With PET-OMat-S (machine-learned potential), we obtain for Pb3S2Se in Immm (remark: without LO-TO splitting) a highest-frequency Γ mode without LO–TO splitting of 191 1/cm.

Calculations on TaSe2 in R-3m (on the lattice of TaS2) with vdW-DF2 (remark: without LO-TO splitting) yield a highest-frequency Γ mode without LO–TO splitting of 253 1/cm.

Calculations on CdCo4O5 in Cm with PET-OMat-S (machine-learned potential) (remark: without LO-TO splitting) yield a highest-frequency Γ mode without LO–TO splitting of 513 1/cm.

Calculations on ScGaZnO4 in R3m with PET-MAD-S 1.6+D3(BJ) (machine-learned potential) (remark: without LO-TO splitting) yield a highest-frequency Γ mode without LO–TO splitting of 674 1/cm.

Calculations on Ba2LaTaO6 in R-3 (+3% (0001) biaxial strain) with DFT-PBE (remark: without LO-TO splitting) yield a highest-frequency Γ mode without LO–TO splitting of 715 1/cm.

Calculations on Al2Cu in P-3m1 with DFT-PBEsol (remark: without LO-TO splitting) yield a highest-frequency Γ mode without LO–TO splitting of 347 1/cm.

Calculations on wurtzite BN (uniaxial [0001] strain of +3%) with DFT (LDA) (remark: without LO-TO splitting) yield a highest-frequency Γ mode without LO–TO splitting of 1114 1/cm. Measurements on unstrained BN (hexagonal, AA' stacking, P63/mmc) find a highest zone-centre phonon of 1367 cm⁻¹ (infrared spectroscopy).

With BLYP, we obtain for rock-salt ScS in Fm-3m (+1.5% biaxial strain in the (110) plane, other dimensions held) (remark: without LO-TO splitting) a highest-frequency Γ mode without LO–TO splitting of 257 1/cm.

With DFT-PBEsol, we obtain for alpha-LiFeO2-type LiInO2 (remark: without LO-TO splitting) a highest-frequency Γ mode without LO–TO splitting of 544 1/cm.

With DFT-PBE, we obtain for ScNbH2 in Pmmm (+3.6% (100) biaxial strain) (remark: without LO-TO splitting) a highest-frequency Γ mode without LO–TO splitting of 1331 1/cm.

With non-SCC DFTB (tight binding), we obtain for quartz (SiO2) in P3_221 (+2% (0001) biaxial strain, out-of-plane dimension fixed) (remark: without LO-TO splitting) a highest-frequency Γ mode without LO–TO splitting of 1188 1/cm. Experimentally, unstrained SiO2 (P3221) has a highest zone-centre phonon of 1157 cm⁻¹ (1.5 K, infrared reflectivity fit).

Calculations on AuScBr4 in C2/m with PBE+D3(BJ) (remark: without LO-TO splitting) yield a highest-frequency Γ mode without LO–TO splitting of 262 1/cm.

Calculations on Y2STe2 in P-6m2 with MACE-MPA-0 (machine-learned potential) (remark: without LO-TO splitting) yield a highest-frequency Γ mode without LO–TO splitting of 309 1/cm.

Calculations on Cs2PbZnBr6 in Pmm2 with DFT (LDA) (remark: without LO-TO splitting) yield a highest-frequency Γ mode without LO–TO splitting of 250 1/cm.

With DFT-PBEsol, we obtain for MgCdTe2 in P-4m2 (remark: without LO-TO splitting) a highest-frequency Γ mode without LO–TO splitting of 255 1/cm.

Calculations on NiSi2 in Fm-3m (+2% uniaxial strain along [111]) with GFN1-xTB (tight binding) (remark: without LO-TO splitting) yield a highest-frequency Γ mode without LO–TO splitting of 199 1/cm.

With DFT-PBEsol, we obtain for beta-MoGe2 in I4/mmm (+1% (001) biaxial strain) (remark: without LO-TO splitting) a highest-frequency Γ mode without LO–TO splitting of 264 1/cm.

Calculations on L12 Au3Cu (uniaxial [001] strain of +2%) with EAM (force field) (remark: without LO-TO splitting) yield a highest-frequency Γ mode without LO–TO splitting of 155 1/cm.

Calculations on ordered ZnS0.2Te0.8 in R3m with MACE-MPA-0 (machine-learned potential) (remark: without LO-TO splitting) yield a highest-frequency Γ mode without LO–TO splitting of 273 1/cm.

Calculations on chalcopyrite CuGaSe2 (external pressure of 6 GPa) with revPBE+D3(BJ) (remark: without LO-TO splitting) yield a highest-frequency Γ mode without LO–TO splitting of 280 1/cm. Experimentally, CuGaSe2 (I-42d) at ambient pressure has a highest zone-centre phonon of 257 cm⁻¹ (polarised infrared reflectivity).

Calculations on ordered Ru2Ge0.5Si0.5 in P-6m2 with PET-OMat-S (machine-learned potential) (remark: without LO-TO splitting) yield a highest-frequency Γ mode without LO–TO splitting of 304 1/cm.

Calculations on Mg5CuO6 in Cm with SevenNet-0 (machine-learned potential) (remark: without LO-TO splitting) yield a highest-frequency Γ mode without LO–TO splitting of 546 1/cm.

With DFT-PBEsol, we obtain for CsCl-type RbBr in Pm-3m (using the CsBr cell parameters) (remark: without LO-TO splitting) a highest-frequency Γ mode without LO–TO splitting of 46 1/cm. Experiment gives RbBr (Fm-3m) a highest zone-centre phonon of 88 cm⁻¹ (film, far-infrared transmission).

With SevenNet-0+D3(BJ) (machine-learned potential), we obtain for ordered GaTe0.5Se0.5 in R3m (remark: without LO-TO splitting) a highest-frequency Γ mode without LO–TO splitting of 271 1/cm.